Formula, Space group, System, Functional, Remark, Result, measured
K2CoF2Br2, "C2/m, no. 12", "(001) biaxial strain, ε = +1%", r2SCAN+rVV10, -, largest atomic spin magnetic moment 2.556 Bohr magnetons; energy relative to the unstrained structure 0.709 meV atom⁻¹; average in-plane stress (σ_xx + σ_yy)/2 (tensile > 0) 0.513 GPa, -
CaMo2O4, "I41/amd, no. 141", +3.6% axial strain in the [100] direction, LAK, -, largest atomic spin magnetic moment 2.259 Bohr magnetons, -
Cs2KMoBrF5, I4mm, +3% biaxial strain in the (001) plane, r2SCAN+D3(BJ)-ATM, -, largest atomic spin magnetic moment 1.948 Bohr magnetons; energy relative to the unstrained structure 6.761 meV atom⁻¹; average in-plane stress (σ_xx + σ_yy)/2 (tensile > 0) 1.440 GPa, -
iron thiogallate (FeGa2S4), "P-42m, no. 111", -, r2SCAN, not the ground state, largest atomic spin magnetic moment 3.369 Bohr magnetons, -
chromium disulfide (CrS2), "P-3m1, no. 164", -, HSE12, -, largest atomic spin magnetic moment 2.860 Bohr magnetons, -
BiFeO3, R-3c, -, AM05+U, -, largest atomic spin magnetic moment 4.413 Bohr magnetons, "BiFeO3 (perovskite, R3c): ordered moment 3.7 μB (for Fe, neutron diffraction)"
cupric sulfate (CuSO4), "I-4, no. 82", -, HSE06, -, largest atomic spin magnetic moment 0.804 Bohr magnetons, "CuSO4 (Pnma): ordered moment 1 μB (powder, for Cu, neutron diffraction)"
Fr2RhF5, "P4/mmm, no. 123", -, r2SCAN, -, largest atomic spin magnetic moment 0.000 Bohr magnetons, -